HfTiZr2O8 [I-42m], neutral Ti-on-Zr antisite, 24-atom cell, from the pure elements / r2SCAN / E_form 1.51 eV
NaAlF4 (sodium tetrafluoroaluminate) [#63] / PET-MAD-S 1.6 (machine-learned potential) / formation enthalpy -3.63 eV atom⁻¹
GaAlO3 [R3c] / PBE+D3(BJ) / calculated largest Eg near the Fermi energy 3.973 eV / calculated energy separation between the highest filled and lowest empty states 3.973 eV [lab value: GaAlO3 (alloy, R-3c): band gap 6.45 eV (film, XPS energy-loss onset)]
Ba3Cd2As4(010) surface [#12], 7.0 Å film / MACE-MPA-0 (machine-learned potential) / surface energy 0.61 J/m²
Rb2K3Cl5 [C2/m], (010) surface, 10.7 Å film / PBEsol / EA 1.20 eV
Pd2PtCo3O6(100) surface [#12], 19.0 Å film / optB88-vdW / DOS within ~0.2 eV of EF 0.324 states/eV per atom
TaAsCl [#187] / PBE+D3(BJ) / a-axis length 3.087 Å / unit-cell parameter c 14.07 Å
VNbO5 [#6] / PET-OMat-S+D3(BJ) (machine-learned potential) / volume 12.6 Å3/atom
LiGe(001) surface [#141], 22.9 Å film / PBE / work function 3.17 eV
Ga3Al2PSb4 [Imm2], (100) surface, 4.2 Å film / PBEsol / IP 4.84 eV
ordered Mg0.5Zn0.5O(001) surface [#141], 8.6 Å film / LDA / IP 4.98 eV
B2PN [#8] / r2SCAN / formation enthalpy -0.33 eV atom⁻¹
Ca3PCl3 perovskite, V_Ca⁰ defect, 28-atom cell / rSCAN (remark: doubtful: the moment doesn't fit the electron count, so bands are partly filled on this k-mesh) / net spin magnetic moment per cell 1.315 μB / max. atomic spin moment ms 0.270 μB
3C-SiC [F-43m], (110) surface, 13.9 Å film, hydrogen-capped / HSE06@PBE / calculated direct gap Eg,dir 2.691 eV [lab value: bulk SiC (cubic, F-43m): smallest direct gap 6.0 eV (300 K)]
PtNiCuAl3 [P4mm], neutral Pt vacancy, 24-atom cell / r2SCAN / DOS within ~0.4 eV of EF 0.274 states/eV per atom
GaTe (gallium telluride), 2D sheet / PBEsol / EA 3.83 eV
SnBi2Sb2Te7 [#164], V_Bi⁰ defect, 36-atom cell / PBE+D3(BJ) (remark: doubtful) / net spin magnetic moment per cell 0.113 μB / max. atomic spin moment ms 0.007 μB
Si2CGe [P-4m2], Sb substituting for Ge, 1 in 8 / r2SCAN / DOS within ~0.4 eV of EF 0.116 states/eV per atom
BAlNP [R3m], (11-20) surface, 4.7 Å film / PBEsol / IP 5.15 eV
WMo2S3Se3 [#8], 2D sheet, 1 layer / rev-vdW-DF2 (remark: doubtful) / IP 5.41 eV
PbTiO3 (lead titanate) [#35], Cl_O defect (2-fold site), under -2.4% of biaxial strain in the (110) plane, 1 in 24 / PBE / a-axis length 5.298 Å / b 5.632 Å / unit-cell parameter c 4.637 Å / average distance from the dopant site to its 2 nearest neighbors 2.366 Å / change in average atomic volume 2.377 %
Sr4H4Br3Cl [I4mm] / PBE / ε(0) 10.3
ordered In0.5Ga0.5S0.5Se0.5 [#156], As_S defect (site 1 of 4), 8.33% As / PBE+D3(BJ) / a-axis length 3.841 Å / unit-cell parameter c 31.89 Å / average distance from the dopant site to its 3 nearest neighbors 2.568 Å / change in average atomic volume 0.295 %
rocksalt scandium nitride(001) surface, 20.3 Å film / PBE / surface energy 1.18 J/m²
CuAg5GaSn [#38] / r2SCAN / volume 17.2 Å3/atom
MnCdV2O7 [#5] / LDA (remark: not the ground state) / mass density 4.695 g cm⁻³ / average nearest-neighbour interatomic distance 1.781 Å / a-axis length 6.490 Å / b 8.603 Å / unit-cell parameter c 4.929 Å / angle β between the conventional lattice vectors a and c 101.5 deg
HfTa4C5 [C2/m], (100) surface, 9.1 Å film / PBEsol / average nearest-neighbour interatomic distance 2.107 Å / film thickness t from the outermost nuclear positions 7.946 Å / shortest interatomic distance 2.010 Å
w-boron nitride(11-20) surface, 3.8 Å film / PBE / EA 4.03 eV [lab value: BN (cubic, F-43m): electron affinity -0.3 eV]
VTaC2(110) surface [#123], 8.7 Å film / PBE / work function 3.84 eV
IrPtGe2 [Pmn21], (100) surface, 5.5 Å film / r2SCAN / average nearest-neighbour interatomic distance 2.443 Å / film thickness t from the outermost nuclear positions 3.672 Å / shortest interatomic distance 2.419 Å
NbWSi4, (010) film, about 12 Å thick ({001} on the underlying tetragonal axes) / PBE / work function 4.31 eV
Fe2CoNi(110) surface [#123], 6.1 Å film / PBE / net magnetic moment μ 2.11 μB per atom